| Compound | Symmetry | System | Functional | Volume [Å³/atom] | measured |
|---|---|---|---|---|---|
| SrHfF6 | Cmme | no spin | r2SCAN meta-GGA | 14 | SrHfF6 (P21/c): volume = 15.94 Å³/atom (293 K, diffraction) |